crystal & symmetry & case & functional & result & experiment \\
\hline
Cd3ZnS3Se & R3m & +1.6% biaxial strain in the (10-10) plane & PET-OMat-S+D3(BJ) (machine-learned potential) & softest optical mode frequency at q = 0 (negative if unstable) 47.72 cm⁻¹ & - \\
Na2TaNbO6 & P4/mmm & - & r2SCAN & softest optical mode frequency at q = 0 (negative if unstable) -163.1 cm⁻¹ & - \\
BaCdPF & P4/nmm & - & LDA & softest optical mode frequency at q = 0 (negative if unstable) 63.45 cm⁻¹ & - \\
Ge5C7 & P3m1 & - & MACE-MPA-0 (machine-learned potential) & softest optical mode frequency at q = 0 (negative if unstable) 35.04 cm⁻¹ & - \\
MgZn2S3 & P3m1 & +3% biaxial strain in the (0001) plane & LDA & softest optical mode frequency at q = 0 (negative if unstable) 62.86 cm⁻¹ & - \\
TiPb2O6 & C222 & - & PBEsol & softest optical mode frequency at q = 0 (negative if unstable) -68.12 cm⁻¹ & - \\
cubic lanthanum aluminium oxide & - & +2.4% biaxial strain in the (001) plane, other dimensions held & PBE & softest optical mode frequency at q = 0 (negative if unstable) 110.6 cm⁻¹ & - \\
alpha-quartz germanium(IV) oxide & P3121 & - & PBEsol & softest optical mode frequency at q = 0 (negative if unstable) 118.4 cm⁻¹; mean electronic dielectric constant ε_∞ 3.176; zero-frequency electronic refractive index (directional average) 1.782; signed birefringence (n_ε − n_ω) 0.033 & refractive index = 1.708 (crystalline, 4-coordinated Ge, at 589 nm, mean over crystal directions if anisotropic), size of the birefringence = 0.04 (hexagonal); GeO2 (P42/mnm): electronic permittivity = 4.1 (in the basal plane) \\
AlGa4P3As2 & R3m & - & PET-OMat-S (machine-learned potential) & softest optical mode frequency at q = 0 (negative if unstable) 46.04 cm⁻¹ & - \\
SnSrTi2O6 & Amm2 & - & r2SCAN & softest optical mode frequency at q = 0 (negative if unstable) -66.85 cm⁻¹ & - \\
WOSe & P-6m2 & -4.5% uniaxial strain along [0001] & rev-vdW-DF2 & softest optical mode frequency at q = 0 (negative if unstable) 25.19 cm⁻¹ & - \\
gallium mononitride & - & -2% uniaxial strain along [0001] & PBEsol & softest optical mode frequency at q = 0 (negative if unstable) 138.5 cm⁻¹; mean electronic dielectric constant ε_∞ 5.759; zero-frequency electronic refractive index (directional average) 2.400 & unstrained GaN (P63mc): electronic permittivity = 5.47; unstrained GaN (wurtzite, P63mc): refractive index = 2.3 (300 K) \\
Li2SiWO6 & P4/m & - & PBEsol & softest optical mode frequency at q = 0 (negative if unstable) -189.6 cm⁻¹ & - \\
AuAgPdSn & P3m1 & - & PET-OMat-S (machine-learned potential) & softest optical mode frequency at q = 0 (negative if unstable) 78.02 cm⁻¹ & - \\
Si3CO8 & C2 & - & PBEsol & softest optical mode frequency at q = 0 (negative if unstable) 80.44 cm⁻¹; mean electronic dielectric constant ε_∞ 2.591 & - \\
Fe13Mn3 & P4/mmm & - & PET-OMat-S (machine-learned potential) & softest optical mode frequency at q = 0 (negative if unstable) 154.8 cm⁻¹ & - \\
Mg3Zn2O5 & R-3m & - & rigid-ion Morse (force field) & softest optical mode frequency at q = 0 (negative if unstable) 113.3 cm⁻¹ & - \\
LaYRu4Sb4 & C2/m & - & MACE-MPA-0 (machine-learned potential) & softest optical mode frequency at q = 0 (negative if unstable) 47.16 cm⁻¹ & - \\
InAlAsBi & R3m & on the lattice of InAlAsSb & LDA & softest optical mode frequency at q = 0 (negative if unstable) 35.05 cm⁻¹ & - \\
MgAl & R-3m & -1% uniaxial strain along [1-100] & PET-OMat-S (machine-learned potential) & softest optical mode frequency at q = 0 (negative if unstable) 142.5 cm⁻¹ & - \\
CsCl-type MgAg & - & -1.5% biaxial strain in the (111) plane & vdW-DF-C09 & softest optical mode frequency at q = 0 (negative if unstable) 214.8 cm⁻¹ & - \\
ScIn2GaO6 & R3 & - & PBE & softest optical mode frequency at q = 0 (negative if unstable) 127.6 cm⁻¹ & - \\
RbZr2PCl6 & P4/mmm & - & PET-OMat-S (machine-learned potential) & softest optical mode frequency at q = 0 (negative if unstable) -57.55 cm⁻¹ & - \\
InAlN2 & Pmn21 & - & MACE-MPA-0 (machine-learned potential) & softest optical mode frequency at q = 0 (negative if unstable) 95.48 cm⁻¹ & - \\